Computed values

- tetragonal GaBP2 in P-4m2, tetragonal, at 2 GPa: PBEsol on HSE06 bands+SOC (remark: doubtful) basal-plane electron mobility at 300 K 1069 cm² V⁻¹ s⁻¹, p-type carrier mobility at 300 K (orientational average) 790.5 cm² V⁻¹ s⁻¹, c-axis hole mobility at 300 K 889.8 cm² V⁻¹ s⁻¹
- 2H-WSe2, at 4.5 GPa: PBEsol on HSE06 bands+SOC basal-plane electron mobility at 300 K 300.7 cm² V⁻¹ s⁻¹, p-type carrier mobility at 300 K (orientational average) 686.3 cm² V⁻¹ s⁻¹, hole mobility within the (001) plane at 300 K 841.2 cm² V⁻¹ s⁻¹, c-axis hole mobility at 300 K 376.3 cm² V⁻¹ s⁻¹ [observed: WSe2 (2H, P63/mmc): electron mobility = 100 cm²/(V s) (in the basal plane, Hall mobility, n-type); WSe2 (P63/mmc): hole mobility = 178 cm²/(V s) (4.3e+16 carriers per cm³, in the basal plane, 295 K, Hall mobility, van der Pauw Hall effect), hole mobility = 200 cm²/(V s) (single crystal, 1e+17 carriers per cm³, p-type, as-grown); WSe2 (P63/mmc) at ambient pressure: hole mobility = 80 cm²/(V s)]
- chalcopyrite BeSiN2: PBEsol on HSE06 bands+SOC basal-plane electron mobility at 300 K 1616 cm² V⁻¹ s⁻¹, electron mobility perpendicular to the strained plane at 300 K 1616 cm² V⁻¹ s⁻¹, p-type carrier mobility at 300 K (orientational average) 67.37 cm² V⁻¹ s⁻¹, hole mobility within the (001) plane at 300 K 66.42 cm² V⁻¹ s⁻¹, c-axis hole mobility at 300 K 69.27 cm² V⁻¹ s⁻¹, in-plane averaged hole mobility μ_h (strained plane, T = 300 K) 67.85 cm² V⁻¹ s⁻¹